Calculated properties

formula  symmetry  case  theory  result  experimental value
Bi3Ga5O12  Ia-3d  -  HSE06 hybrid DFT  computed band gap 4.41 eV  -
Pb9Ti7O32  Fmm2  no spin  HSE06 hybrid DFT  formation energy -1.75 eV per atom  -
CaSc2S4  Pnma  -  r2SCAN meta-GGA  volume 20.8 Å³ per atom  volume 20.63 Å³/atom (diffraction)
Nb3C (1 0 0)  Pmmn  -  r2SCAN meta-GGA  adsorption energy of whole H2O in r2SCAN -0.88 eV  -